optB86b-vdW run on LuNi (Pnma) finished: formation energy = -0.52 eV per atom [measured: formation enthalpy -94.59 kJ/mol (powder, high-temperature direct synthesis calorimetry)]
vdW-DF3-opt2 run on fct iron platinum finished: formation energy = -0.21 eV per atom [measured: formation enthalpy -45.9 kJ/mol (give or take 0.02)]
PBE0 run on KAl3(SO4)2(OH)6 (R-3m) finished: calculated least direct gap = 8.98 eV
HSE06 run on copper(I) thiocyanate (CuSCN) (Pbca) finished: calculated least direct gap = 3.69 eV [measured: CuSCN (rhombohedral beta-CuSCN, R3m): smallest direct gap 3.84 eV (film, UV-vis absorption)]
QSGW run on magnesium oxide (MgO), geometry optimized with r2SCAN finished: calculated band gap = 9.64 eV [measured: band gap 7.8 eV]
revTPSS run on Tl6SI4 (P4/mnc) finished: formation energy = -0.55 eV per atom [measured: formation enthalpy -595.1 kJ/mol (298 K, EMF)]
r²SCAN run on indium antimonide (InSb) finished: isotropic Young's modulus = 57.3 GPa, isotropic Poisson's ratio = 0.276, elastic constant C11 = 62.7 GPa, elastic constant C12 = 32.8 GPa, elastic constant C13 = 32.8 GPa, elastic constant C33 = 62.7 GPa [measured: Young's modulus 61.9 GPa (zincblende, isotropic polycrystal average), Poisson's ratio 0.298 (isotropic average of measured elastic constants), C11 67.2 GPa (ZnS type, single crystal, adiabatic), C12 36.49 GPa (zincblende, single crystal, 298 K, adiabatic)]
HSEsol run on molybdenum diiodide (MoI2) (Cmce) finished: calculated least direct gap = 2.65 eV
AM05 run on α-gadolinium finished: isotropic shear modulus = 24.0 GPa, isotropic Young's modulus = 58.7 GPa, isotropic Poisson's ratio = 0.226, elastic constant C11 = 71.7 GPa, elastic constant C12 = 23.3 GPa, elastic constant C13 = 14.4 GPa [measured: shear modulus 22.2 GPa (300 K), Young's modulus 57.3 GPa, Poisson's ratio 0.259 (α, 298 K), C11 66.67 GPa (hexagonal, single crystal, 298 K), C12 25.6 GPa (single crystal), C13 20.73 GPa (single crystal, 300 K)]
revTPSS run on YMnO3 (P63cm) finished: formation energy = -2.71 eV per atom
RPBE run on Lu5Sn3 (P63/mcm) finished: lattice constant a = 8.851 Å, lattice constant c = 6.456 Å
SCAN run on witherite (barium carbonate) (Pnma) finished: volume = 15.1 Å³ per atom [measured: volume 15.23 Å³/atom (298 K, diffraction)]
r2SCAN+D4 run on calcium tantalum oxynitride (CaTaO2N) (Pmc21) finished: lattice constant a = 7.775 Å, lattice constant b = 5.546 Å, lattice constant c = 5.655 Å
HSE06 run on γ-titanium aluminide finished: formation energy = -0.48 eV per atom [measured: formation enthalpy -72.7 kJ/mol, or -0.377 eV per atom]
PBE+D3 run on CaMg2 (P63/mmc) finished: lattice constant a = 6.136 Å, lattice constant c = 9.922 Å [measured: a = 6.271, c = 10.17 Å]
HSEsol run on post-perovskite CaPtO3 finished: formation energy = -1.72 eV per atom
revPBE+D3 run on hexagonal palladium silicide finished: lattice constant a = 6.450 Å, lattice constant c = 3.396 Å [measured: a = 6.496 Å (Fe2P type (C22), Pd-rich limit)]
AM05 run on Be3Mn4Si3O12S (P-43n) finished: spin moment of Mn = 3.89 μB
PET-OMATPES (a learned potential that was trained on r2SCAN), at its own relaxed structure and not DFT's run on Mn2SiO4 (Pnma) finished: volume = 11.5 Å³ per atom [measured: volume 11.62 Å³/atom (diffraction)]
PBE+D3 run on Ga2Sn2S5 (Pna21) finished: volume = 23.0 Å³ per atom [measured: volume 23.33 Å³/atom (diffraction)]
vdW-DF-cx run on Ru3Sn7 (Im-3m) finished: formation energy = -0.21 eV per atom
HSEsol run on zinc-blende aluminum phosphide (F-43m) finished: Debye temperature = 560 K [measured: Debye temperature 687 K (300 K)]
revTPSS run on L12 FePd3 finished: spin moment of Fe = 3.37 μB, spin moment of Pd = 0.36 μB [measured: ordered moment 3.1 μB (Cu3Au type, for Fe, atomically ordered, neutron diffraction), ordered moment 0.34 μB (Cu3Au type, for Pd)]
HSE06 run on indium(I) iodide (InI) (Cmcm) finished: lattice constant a = 4.860 Å, lattice constant b = 12.977 Å, lattice constant c = 4.899 Å [measured: a = 4.763, b = 12.781, c = 4.909 Å (diffraction, on the paper's own axes)]
r2SCAN, harmonic run on Ta4AlC3 (P63/mmc) (remark: without LO-TO splitting) finished: highest zone-center phonon frequency = 680 cm⁻¹ [measured: highest zone-centre phonon 685 cm⁻¹ (α, highest Raman-active mode, E1g, Raman spectroscopy)]
PBEsol run on KAg11V4O16 (Pbca) finished: volume = 13.9 Å³ per atom
revPBE run on BeTe (F-43m) finished: static dielectric constant = 8.6
MS2 run on beta-lead fluoride finished: lattice constant a = 5.903 Å [measured: a = 5.946 Å (β, fluorite, 298 K)]
r2SCAN, corrected for spin-orbit coupling run on L12 Cu3Au finished: formation energy = -0.05 eV per atom [measured: formation enthalpy -29 kJ/mol (320 K)]
HSE06 run on PbVO2(SeO3)F (Pbca) finished: calculated band gap = 4.29 eV [measured: PbVO2(SeO3)F (orthorhombic): band gap 2.69 eV]
PBE+D3 run on Sr2ZnSn2OS6 (P-421m) finished: lattice constant a = 9.644 Å, lattice constant c = 6.311 Å [measured: a = 9.664, c = 6.33 Å (tetragonal)]
HSE06 run on Fe2GeO4 (Fd-3m) finished: calculated band gap = 2.15 eV [measured: optical gap 2.3 eV (spinel, single crystal, approximate, optical absorption edge)]